Ag2InTaO5 (#99), P = 5 GPa
functional: PBE
electronic density of states near the Fermi level (within about 0.2 eV): 0.065 states/eV per atom

YCuS2O8 (#38)
functional: MACE-MPA-0 (machine-learned potential)
remark: doubtful: it relaxed to a cell whose proportions differ from the given one's by over 8%
arithmetic mean of the Voigt and Reuss shear moduli: 14.63 GPa
Hill Young's modulus EH: 38.73 GPa
Poisson's ratio (Hill): 0.324
isotropic aggregate VP: 4.207 km/s
polycrystalline shear wave velocity: 2.148 km/s
Debye temperature derived from elastic moduli: 290.3 K

Mo2Se3Te (P-3m1)
functional: PBE+D3(BJ)
remark: without LO-TO splitting
highest Γ-point phonon frequency: 344 1/cm

Ge2SbGaTe5 (#156), (0001) biaxial strain, ε = +1.6%
functional: PBEsol
theoretical VBM–CBM gap: 0.00 eV

V2Se8I (#97), uniaxially strained by -0.75% along [110]
functional: PET-MAD-S 1.6 (machine-learned potential)
volume per atom: 26.8 Å³/atom

CuAl4 (#68), P = 2.5 GPa
functional: PBE
theoretical VBM–CBM gap: 0.00 eV

HfZr2SiO8 (#47), P = 7.5 GPa
functional: PBE
electron effective mass: 0.59 m₀

B2NP (#160), ε_biax = +2% in the (0001) plane, all other strains zero
functional: HSE03
theoretical VBM–CBM gap: 1.04 eV

Hg2STe (P3m1)
functional: PET-MAD-S 1.6+D3(BJ) (machine-learned potential)
bulk modulus K: 47 GPa

RuCo6Ni (Pm), -2.25% uniaxial strain along [001], other dimensions held
functional: MACE-MPA-0 (machine-learned potential)
E_strained − E_unstrained: 7.495 meV/atom
applied uniaxial stress (σ > 0 for tension): -9.700 GPa

CoNiGe4 (R-3m)
functional: SevenNet-l3i5 (machine-learned potential)
formation energy per atom: -0.20 eV/atom

B1 silicon carbide
functional: vdW-DF-C09
formation energy per atom: 0.39 eV/atom
expt.: SiC (F-43m): formation enthalpy = -73.1 kJ/mol (give or take 0.033, at 298 K)